CuRbF<sub>6</sub> (space group R-3m) by DFT-r2SCAN => cell volume per atom 15.1 Å3/atom
Ca2Co2GaGe5 (space group Ibam), no spin by DFT-r2SCAN => cell volume per atom 17.9 Å3/atom
Cs2U3Ti2O13 (space group R-3m) by r²SCAN+U => cell volume per atom 18.7 Å3/atom
MoSiTe<sub>3</sub> (space group R-3) by r²SCAN+rVV10 => cell volume per atom 28.6 Å3/atom
Cr<sub>2</sub>EuSiB<sub>5</sub> (space group Imm2) by DFT-PBE => cell volume per atom 10.3 Å3/atom
manganese sulphate (space group C222<sub>1</sub>) by r²SCAN+U => cell volume per atom 13.0 Å3/atom [experiment: MnSO4 (Cmcm): volume = 12.09 Å³/atom (diffraction)]
NbOsAg<sub>2</sub>O<sub>6</sub> (space group C2) by DFT-r2SCAN => cell volume per atom 13.8 Å3/atom
ScYF<sub>6</sub> (space group Fm-3m) by DFT-r2SCAN => cell volume per atom 18.4 Å3/atom
OsCrCa<sub>2</sub>O<sub>6</sub> (space group R-3) by r²SCAN+U => cell volume per atom 11.2 Å3/atom
Ho3Hg (space group P21/m) by DFT-r2SCAN => cell volume per atom 28.1 Å3/atom
Al<sub>4</sub>Nb (space group Cmcm) by DFT-r2SCAN => cell volume per atom 15.9 Å3/atom
Ta<sub>4</sub>HfGe<sub>3</sub>B (space group Cmcm) by DFT-PBE => cell volume per atom 15.8 Å3/atom